Calculated properties

crystal, space group, case, experimental value, method, remark, result
dicalcium ruthenate (Ca₂RuO₄), "Cmce, #64", -1% biaxial strain in the (001) plane, "unstrained Ca2RuO4 (S-Pbca (insulating)): ordered moment 1.3 μB (for Ru, neutron powder diffraction)", PBEsol, -, density of states within about 0.4 eV of the Fermi level 0.419 states/eV per atom; spin polarisation near the Fermi level -12.94 %; largest spin moment on one atom 0.815 μB
CoPt₂RuSi₈, "P2/m, #10", at 2.5 GPa, -, PBEsol, -, density of states within about 0.4 eV of the Fermi level 0.286 states/eV per atom
Hf3NbTi2C6, C2/m, -, -, PBE, -, density of states within about 0.4 eV of the Fermi level 0.203 states/eV per atom
WMo2ReS8, Imm2, "+2.4% biaxial strain in the (010) plane, other dimensions held", -, rev-vdW-DF2, doubtful, density of states within about 0.4 eV of the Fermi level 0.259 states/eV per atom
C₈Ta₃Ti₄V, "C2/m, #12", -1.2% uniaxial strain along [001], -, rVV10, "doubtful: the average over energy may be far from the value at the Fermi level itself, and can even change the other way", density of states within about 0.4 eV of the Fermi level 0.346 states/eV per atom
monoclinic cobalt diantimonide, -, -, -, r2SCAN, -, density of states within about 0.4 eV of the Fermi level 0.229 states/eV per atom
HfMn, "P6̄m2, #187", -, -, LDA, -, density of states within about 0.4 eV of the Fermi level 1.199 states/eV per atom; largest spin moment on one atom 2.651 μB
NbHf3O8, C222, -, -, PBE, doubtful, density of states within about 0.4 eV of the Fermi level 0.330 states/eV per atom
IrO₄Ru, "P4̄2₁m, #113", -, -, r2SCAN, -, density of states within about 0.4 eV of the Fermi level 0.457 states/eV per atom
Nb3SnS6Se2, Pm, -, -, LDA, -, density of states within about 0.4 eV of the Fermi level 0.513 states/eV per atom
S₂Se₂TiW, "P3m1, #156", -, -, PBE+D3(BJ), -, density of states within about 0.4 eV of the Fermi level 0.269 states/eV per atom
ordered WGe₀.₅Si₁.₅, "C2/m, #12", -, -, PBEsol, -, density of states within about 0.4 eV of the Fermi level 0.161 states/eV per atom